DFT results

rev-vdW-DF2 gives trigonal MoHfS2Te2 in P3m1 (biaxial ε_∥ = +0.8%, (0001) plane) a volume per atom of 23.5 Å³/atom.
PBEsol+D3(BJ) gives hexagonal indium gallium nitride InGa2N3 in P6_3mc (remark: doubtful: it includes the strain energy of another functional's geometry) an enthalpy of formation of -0.36 eV/atom.
r²SCAN predicts that tetragonal barium hafnium tantalum oxide Ba2HfTaO6 in P4/mmm (-3.6% strain along the [001] axis, no transverse cell relaxation) (remark: doubtful: the k-mesh, or the interpolation on it, may be too coarse) has a DOS within ~0.2 eV of E_F of 0.191 states/eV per atom.
PBE0 gives monoclinic VBrCl in Cm (1.5 GPa) (remark: doubtful: differences from other cells or methods may come from unequal k-meshes, smearings or other settings) a maximum local spin moment of 2.439 μB.
rev-vdW-DF2 predicts that monoclinic cobalt gold antimonide CoAuSb4 in C2/m has an a of 12.66 Å, a lattice constant b of 3.090 Å, a length of lattice vector c of 7.333 Å, a crystallographic density D_x of 8.993 g cm⁻³, a mean distance to the closest neighbouring atom of 2.784 Å and a β (conventional cell) of 107.0 deg.
RPBE gives CoMnO3 in R-3 (remark: not the ground state) a calculated bandgap energy of 0.00 eV.
EAM (force field) gives trigonal intermetallic PtCuAl3 in P3m1 (remark: doubtful: it relaxed to a cell whose proportions differ from the given one's by over 8%) an incompressibility of 87 GPa.
GGA-PBE predicts that tetragonal intermetallic Fe2Ni in I4/mmm (initial symmetry I4/mmm) (remark: doubtful) has a DOS spin polarization near E_F of -52.32 %.
LDA predicts that orthorhombic Te2MoO9 in Cmmm (remark: doubtful: it includes the strain energy of another functional's geometry) has an enthalpy of formation of -1.51 eV/atom.
PBEsol+SOC gives hexagonal zirconium niobium nitride Zr2NbN3 in P-6 a DOS within ~0.2 eV of E_F of 0.636 states/eV per atom.
Experimentally, unstrained ZnSb (Pbca) has a volume of 24.41 Å³/atom (diffraction). r²SCAN predicts that orthorhombic ZnSb (+1% uniaxial strain parallel to [100]) has a volume per atom of 24.6 Å³/atom.
RPBE gives TaRu2Ag in Fm-3m a DOS within ~0.2 eV of E_F of 1.375 states/eV per atom and a ⟨v_F⟩ of 2.843 10⁵ m/s.
MACE-MPA-0 (machine-learned potential) gives 27R-SiC (+2% uniaxial strain parallel to [1-100]) a strain energy of 5.406 meV per atom and an axial stress under uniaxial loading (tensile positive) of 8.254 GPa.
LDA predicts that monoclinic ordered Ge0.5Si0.5SSe in C2 (+1% uniaxial strain parallel to [001]) has a maximum distance from Ge to its first-shell neighbors of 2.356 Å and a mean transverse strain ε_trans of -0.190 %.
r²SCAN gives La2Zr2O7 in Fd-3m (+4.5% uniaxial strain along [001], other dimensions held) (remark: doubtful) a harmonic mean of the directional hole effective masses of 0.832 mₑ.
GGA-PBEsol gives an ultrathin sheet of Pb2Mg3SiCl18 an enthalpy of formation of -1.23 eV/atom.
GGA-PBEsol gives Ag3Cu2NiSn2 in Pm an a of 4.941 Å, a lattice constant b of 4.474 Å, a length of lattice vector c of 5.724 Å, a crystallographic density D_x of 9.802 g cm⁻³, a mean distance to the closest neighbouring atom of 2.696 Å and a β (conventional cell) of 90.39 deg.
GGA-PBE gives cubic strontium tin titanium oxide SrSnTi2O6 in Fm-3m an enthalpy of formation of -2.64 eV/atom.
GGA-PBE gives BaSrZrSnO6 in P42/m (remark: doubtful: it includes the strain energy of another functional's geometry) an enthalpy of formation of -2.76 eV/atom.
r²SCAN gives rhombohedral MgB2SnO6 in R-3 a calculated direct gap E_g,dir of 4.774 eV.
GGA-PBEsol gives orthorhombic LaBO3 in Pnma (6 GPa) a maximum distance from B to its first-shell neighbors of 1.373 Å and a relative volume change of -4.988 %.
When unstrained AlNb4C3 (MAX phase, P63/mmc) is measured, a = 3.12, c = 24.12 Å. When unstrained AlNb4C3 (P63/mmc) is measured, the density is 7.06 g/cm³ (theoretical density from lattice parameters). r²SCAN gives AlNb4C3 MAX phase (biaxial ε_∥ = -2.25%, (11-20) plane) an a of 3.101 Å, a length of lattice vector c of 23.71 Å, a crystallographic density D_x of 7.181 g cm⁻³, a mean distance to the closest neighbouring atom of 2.242 Å, a shortest Nb–neighbor distance in the first coordination shell of 2.130 Å and a maximum distance from Nb to its first-shell neighbors of 2.245 Å.
PET-OMat-S (machine-learned potential) gives hexagonal Pt6SiGe2 in P-6 an enthalpy of formation of -0.44 eV/atom.
LDA predicts that orthorhombic intermetallic AgNi2Sn in Pmm2 (remark: doubtful: it includes the strain energy of another functional's geometry) has an enthalpy of formation of -0.02 eV/atom.
GGA-PBEsol predicts that Cu6ZnGe in P-6m2 (+2% uniaxial strain along [0001]) has a DOS within ~0.2 eV of E_F of 0.300 states/eV per atom, a strain energy of 2.901 meV per atom and an axial stress under uniaxial loading (tensile positive) of 4.124 GPa.
GGA-PBEsol predicts that monoclinic bismuth bromide Bi7Br3 in C2/m (3 GPa) has a N(E_F) of 0.467 states/eV per atom.
GGA-PBEsol gives orthorhombic intermetallic FePdNi in Imm2 (-3% uniaxial strain parallel to [010]) a magnetic moment per atom of 1.25 μB per atom.
PET-OMat-S+D3(BJ) (machine-learned potential) predicts that monoclinic ordered Hf0.75Zr0.25S2 in C2/m (+0.8% uniaxial strain parallel to [001]) has a strain energy of 0.528 meV per atom and an axial stress under uniaxial loading (tensile positive) of 0.997 GPa.
GGA-PBE gives orthorhombic LaGeNO2 in Pmma an enthalpy of formation of -1.77 eV/atom.
SevenNet-0 (machine-learned potential) gives HfWN2 in P-6m2 an incompressibility of 286 GPa.
GGA-PBEsol gives zinc-blende Si0.5Ge0.5 (biaxial ε_∥ = -0.75%, (001) plane) an effective mass of electrons of 0.26 mₑ.
MACE-MPA-0 (machine-learned potential) gives CoAg in Cmmm an enthalpy of formation of 0.49 eV/atom.